First-principles data

Crystal  Symmetry  System  Theory  Result  expt.
GaAl₅As₆  No. 156  -  PBEsol  cell volume per atom 22.8 Å³ per atom  -
Rb₂InBiBr₆  No. 146  -  PET-MAD-S 1.6 (machine-learned potential)  G_Hill 5.66 GPa; Hill Young's modulus EH 14.97 GPa; elastic tensor component C11 23.10 GPa; elastic tensor component C12 13.18 GPa; elastic tensor component C13 10.43 GPa; elastic tensor component C33 15.84 GPa  -
CdTiO₃  No. 161  on the lattice of MgTiO3  HSE06  calculated minimum direct band gap 4.075 eV  unstrained CdTiO3 (Pnma): band gap 2.8 eV (powder, diffuse reflectance)
Ga₆P₃SbAs₂  No. 8  -  HSEsol  cell volume per atom 21.9 Å³ per atom  -